DFT results

When tetragonal PbLaO<sub>2</sub>Cl in P4/nmm, #129 is calculated with r²SCANh, the calculated minimum direct energy gap is 3.83 eV, the density ρ is 6.81 g/cc and the decomposition energy (negative if stable) is 23 meV per atom.
When orthorhombic Li<sub>2</sub>GeO<sub>3</sub> in Cmc2<sub>1</sub>, #36 is calculated with r²SCAN0, the E<sub>f</sub> is -2.15 eV/atom.
When monoclinic CsKAs<sub>2</sub>O<sub>6</sub> in P2<sub>1</sub>, #4 is calculated with PET-MAD, harmonic (on a structure that the potential relaxed and DFT didn't), the lowest zone-center optical phonon frequency (MLIP, imaginary shown as negative) is 26 cm^-1, the maximum phonon frequency at Γ from a machine-learned interatomic potential (no NAC) is 974 cm^-1, the lowest vibrational wavenumber among modes that double the unit cell (machine-learned force field, negative when imaginary) is 18 cm^-1, the most negative phonon frequency (MLIP, 0 if no imaginary modes) is 0 cm^-1, the phonon ω<sub>max</sub> (MLIP) is 979 cm^-1 and the average vibrational frequency calculated with a machine-learned force field is 337 cm^-1.
We ran r²SCAN+rVV10 on orthorhombic KF in Cmmm, #65 (without spin polarization) and found that its atomic volume is 20.4 A^3/atom. When KF (Fm-3m) is measured, the volume is 19.11 Å³/atom (diffraction).
When tetragonal BaTiO<sub>3</sub> is calculated with HSE06, the calculated minimum direct energy gap is 3.79 eV. As measured, BaTiO3 (P4mm) has a smallest direct gap of 3.05 eV (tetragonal, single crystal, 298 K, from k^2 extrapolation, optical absorption edge).
We ran PBE on tetragonal LiCoGe in P4/nmm, #129 and found that its E<sub>f</sub> is -0.31 eV/atom.
When Sr2NiScO6 in Fm-3m is calculated with r²SCAN+U, the E<sub>f</sub> is -2.50 eV/atom.
When monoclinic K<sub>2</sub>Ta<sub>3</sub>Cl<sub>9</sub> in C2/m, #12 is calculated with r²SCAN+rVV10, the magnetization M is 0.00 μB/atom.
When orthorhombic Na<sub>2</sub>FeN<sub>2</sub> in Ibam, #72 is calculated with r²SCAN, the calculated VBM–CBM gap is 0.00 eV.
When Pd3Pt3Sn2Ge in P-62m is calculated with r²SCAN, the bulk modulus is 170 GPa.
When KAs2Te in P21/m is calculated with r²SCANh, the E<sub>f</sub> is -0.54 eV/atom.
We ran PBE on rhombohedral LiLuSe<sub>2</sub> in R-3m, #166 and found that its calculated minimum direct energy gap is 2.93 eV.
When orthorhombic WCoGe in Pnma, #62 (without spin polarization) is calculated with r²SCAN, the modulus of elasticity in shear is 87 GPa and the elastic modulus is 233 GPa.
When cubic Hf<sub>3</sub>GeO<sub>8</sub> in P-43m, #215 is calculated with PBE, the atomic volume is 10.9 A^3/atom.
We ran PBE on kermesite (Sb<sub>2</sub>OS<sub>2</sub>) in P-1, #2 and found that its calculated minimum direct energy gap is 1.29 eV.
We ran HSEsol on cubic Li<sub>2</sub>Mg<sub>3</sub>Te<sub>4</sub> in P-43m, #215 and found that its calculated minimum direct energy gap is 3.35 eV and its density ρ is 3.70 g/cc.
When orthorhombic LiCuGe in Pnma, #62 is calculated with r²SCAN, the atomic volume is 14.9 A^3/atom.
When hexagonal ScRhBi in P-62c, #190 is calculated with HSE06, the calculated VBM–CBM gap is 0.00 eV.
We ran the learned potential PET-MAD, at its own relaxed structure and not DFT's on trigonal ScTa<sub>4</sub>C<sub>3</sub>F in P-3m1, #164 and found that its MLIP-relaxed volume is 12.95 A^3/atom, its ML-potential energy of formation for structures optimised with the same potential is -1.282 eV/atom and its energy relative to competing phases from a machine-learning potential at its own optimized geometries is -21 meV per atom.
When monoclinic PtSeI in P2<sub>1</sub>/m, #11 is calculated with r²SCAN+D4, the density ρ is 7.68 g/cc.
We ran r²SCAN+rVV10 on NaGdRe4O16·4H2O in P-4n2 and found that its E<sub>f</sub> is -1.73 eV/atom.
When hexagonal CuSc<sub>3</sub>SiS<sub>7</sub> in P6<sub>3</sub>, #173 is calculated with r²SCANh, the magnetization M is 0.00 μB/atom.
When monoclinic MnCrTeO<sub>6</sub> in Pc, #7 is calculated with r²SCAN+U, the density ρ is 5.75 g/cc and the decomposition energy (negative if stable) is 14 meV per atom.
We ran PBE on NaAlSiS4 in I-4 and found that its density ρ is 2.09 g/cc and its E<sub>coh</sub> is 4.03 eV/atom.